Simulation summary

CaScPd6 in P4/mmm by r2SCAN meta-GGA => shear modulus μ 41 GPa, Young's modulus of elasticity 112 GPa
CaPdTl2 in Cmcm by r2SCAN meta-GGA => shear modulus μ 16 GPa, Young's modulus of elasticity 43 GPa
Pd11AgSn2Te4 in P4mm by r2SCAN meta-GGA => shear modulus μ 23 GPa, Young's modulus of elasticity 63 GPa
hafnium oxide (HfO2) in Pbca by r2SCAN meta-GGA => shear modulus μ 107 GPa, Young's modulus of elasticity 277 GPa; vs experiment: HfO2 (P21/c): shear modulus = 109.2 GPa (powder, sonic resonance at room temperature), Young's modulus = 283.6 GPa (powder, sonic resonance at room temperature)
Cs2CuPdCl5 in P4/mmm by r2SCAN meta-GGA => shear modulus μ 9 GPa, Young's modulus of elasticity 25 GPa
Lu6Zr21C26 in I4mm by r2SCAN meta-GGA => shear modulus μ 146 GPa, Young's modulus of elasticity 352 GPa
CuTaW3Se2S6 in P63mc by r²SCAN+rVV10 => shear modulus μ 39 GPa, Young's modulus of elasticity 101 GPa
K3H(CO3) in R-3c by r²SCAN+rVV10 => shear modulus μ 12 GPa, Young's modulus of elasticity 31 GPa